Simulation summary

Q: What does DFT (r2SCAN) give for trigonal TiAl2NbCo8 (P3m1) (remark: doubtful)?
A: The total magnetic moment per atom is 0.88 μ_B/atom.

Task: estimate the DFT (PBE) result for tetragonal SrNiAu2As (P4/nmm).
Answer: total magnetic moment per atom 0.00 μ_B/atom

Q: What does DFT (PBE) give for rhombohedral Co6CuSn4 (R-3m)?
A: The total magnetic moment per atom is 0.00 μ_B/atom.

Q: What does LDA (VWN) give for hexagonal CrTaTe4 (P-6m2) (remark: doubtful: the cells may be in different spin or electronic states, so their differences needn't come from the stated change)?
A: The total magnetic moment per atom is 0.32 μ_B/atom.

Task: estimate the DFT (PBEsol) result for tetragonal WRhCo2 (P4/mmm).
Answer: total magnetic moment per atom 0.12 μ_B/atom

Task: estimate the DFT (PBEsol) result for rutile VO2 (P4_2/mnm) (uniaxial [001] strain of +2%).
Answer: total magnetic moment per atom 0.33 μ_B/atom

Task: estimate the DFT (PBEsol) result for hexagonal Fe2SnPb (P-6m2).
Answer: total magnetic moment per atom 0.95 μ_B/atom

Task: estimate the DFT (LDA) result for spinel ZnCr2S4 (Fd-3m).
Answer: total magnetic moment per atom 0.85 μ_B/atom
In the lab, it shows a saturation moment per atom of 0.8571 μB (single crystal, in a saturating field, 1.5 K, pulsed-field magnetisation).

Q: What does DFT (PBEsol) give for hexagonal InFeO3 (P6_3/mmc) ((0001)-plane biaxial strain: -1%)?
A: The total magnetic moment per atom is 0.54 μ_B/atom.

Q: What does DFT (r2SCAN) give for monoclinic BaScNiF7 (C2/c)?
A: The total magnetic moment per atom is 0.20 μ_B/atom.

Task: estimate the DFT (PBE) result for L10 CoPd (magnetic ordering: ferromagnetic).
Answer: total magnetic moment per atom 1.12 μ_B/atom
In experiments on CoPd (Fm-3m), the saturation moment per atom is 1.16 μB (extrapolated to 0 K and infinite field, magnetic induction).

Task: estimate the PBE+U result for orthorhombic Ca4Fe2O7 (Cmce).
Answer: total magnetic moment per atom 0.00 μ_B/atom

Task: estimate the DFT (LDA) result for gamma-Ni.
Answer: total magnetic moment per atom 0.61 μ_B/atom
Measurements on it find a saturation moment per atom of 0.61 μB (fcc, 298 K).

Task: estimate the PBE+U result for tetragonal Eu2Au2Al (P4/mbm).
Answer: total magnetic moment per atom 2.92 μ_B/atom

Q: What does DFT (r2SCAN) give for orthorhombic Sr3MnTaO7 (Aea2)?
A: The total magnetic moment per atom is 0.33 μ_B/atom.

Q: What does DFT (r2SCAN) give for rhombohedral FeCo3Ni (R3m)?
A: The total magnetic moment per atom is 1.80 μ_B/atom.

Q: What does DFT (PBEsol) give for FeB-type MnB (Pnma) (spins alternating (010) planes)?
A: The total magnetic moment per atom is 0.00 μ_B/atom.
Experiment gives MnB (Pnma) a saturation moment per atom of 0.96 μB.

Task: estimate the optB86b-vdW result for orthorhombic MnFe7B4 (Amm2) (2.5 GPa).
Answer: total magnetic moment per atom 1.05 μ_B/atom

Q: What does DFT (PBEsol) give for orthorhombic NbMnB4 (Pmmm) (uniaxial [010] strain of +3%)?
A: The total magnetic moment per atom is 0.00 μ_B/atom.

Q: What does rev-vdW-DF2 give for trigonal Mn2Sb2Te5 (P-3m1) (magnetic ordering: ferromagnetic)?
A: The total magnetic moment per atom is 1.08 μ_B/atom.

Task: estimate the DFT (r2SCAN) result for Nb3VSe8 (P3m1).
Answer: total magnetic moment per atom 0.15 μ_B/atom

Q: What does DFT (LDA) give for cubic CoGa (Pm-3m) (fixed CoFe cell)?
A: The total magnetic moment per atom is 0.00 μ_B/atom.

Task: estimate the WC result for orthorhombic Cu2CoSnS4 (Fmm2).
Answer: total magnetic moment per atom 0.00 μ_B/atom

Q: What does DFT (PBEsol) give for FeSi (P213) (on the lattice of RuSi)?
A: The total magnetic moment per atom is 0.51 μ_B/atom.
Experiment gives unstrained FeSi (phase not stated) a saturation moment per atom of 0.1 μB (5 K, disordered alloy, per Fe atom, magnetisation measurements).

Q: What does DFT (r2SCAN) give for rhombohedral Hf2VWMn4 (R-3m) (remark: doubtful)?
A: The total magnetic moment per atom is 0.08 μ_B/atom.

Q: What does DFT (PBE) give for orthorhombic FeCo2Ni (Pmmm)?
A: The total magnetic moment per atom is 1.58 μ_B/atom.

Task: estimate the DFT (LDA) result for VO (I4/mmm).
Answer: total magnetic moment per atom 0.00 μ_B/atom

Task: estimate the DFT (LDA) result for orthorhombic Fe3Ni5 (Pmm2) ((001)-plane biaxial strain: -0.5%).
Answer: total magnetic moment per atom 1.35 μ_B/atom

Q: What does optB88-vdW give for cubic CoTi2O4 (Fd-3m) (fixed CoCr2O4 cell)?
A: The total magnetic moment per atom is 0.19 μ_B/atom.

Q: What does DFT (PBEsol) give for Heusler MnPd2Ge (Fm-3m) (+3% biaxial strain in the (001) plane)?
A: The total magnetic moment per atom is 1.00 μ_B/atom.
Experimentally, unstrained MnPd2Ge (L2_1, Fm-3m) has a saturation moment per atom of 0.8 μB (additional phase present).

Task: estimate the LDA (VWN) result for trigonal V2SSe2 (P-3m1).
Answer: total magnetic moment per atom 0.77 μ_B/atom

Q: What does DFT (LDA) give for rhombohedral Cr2Se3 (R-3)?
A: The total magnetic moment per atom is 0.00 μ_B/atom.